In experiments on PuSb (Fm-3m), the ordered moment is 0.75 μB (for Pu, at a low temperature, by neutron diffraction, on a single crystal).
Q: What does LDA give for PuSb [Fm-3m] (+2.25% biaxial strain in the (001) plane)?
A: The D(E) averaged from about 0.2 eV below to about 0.2 eV above E_F is 4.869 states/eV per atom, the mean magnitude of the group velocity on the Fermi surface is 0.588 10⁵ m/s, the spin polarization ratio near the Fermi energy is 97.44 %, the highest spin moment of any atom is 4.814 μB, the total energy per atom referenced to zero strain is 17.13 meV per atom and the direction-averaged in-plane stress σ_ip (positive for tension) is 3.887 GPa.

Q: What does r²SCAN+SOC give for CeMnNiGe2 [I-4m2]?
A: The theoretical band-gap energy is 0.00 eV.

Task: estimate the PBEsol result for Au2CuIn4 [R-3m].
Answer: heat of formation -0.16 eV/atom

Task: estimate the PBEsol result for Ag2FeCuP2O8 [P-4, tetragonal] (uniaxial strain ∥ [001]: -1.5%).
Answer: highest spin moment of any atom 3.527 μB, total energy per atom referenced to zero strain 0.103 meV per atom and uniaxial normal stress (compression negative) -0.181 GPa

Q: What does PBEsol give for CdSiSe [P3m1, trigonal] (pressurized to 1 GPa)?
A: The mean atomic volume is 20.2 Å^3/atom.

Q: What does vdW-DF give for gallium monosulfide [R-3m, rhombohedral] (biaxial ε_∥ = +1%, (10-10) plane)?
A: The CBM effective mass is 0.21 m_e.

Task: estimate the LDA result for Cd4GeSiO8 [P2/m, monoclinic].
Answer: CBM effective mass 0.17 m_e

Task: estimate the HSE06 result for Zr5Sn2C3 [R-3m].
Answer: theoretical band-gap energy 0.00 eV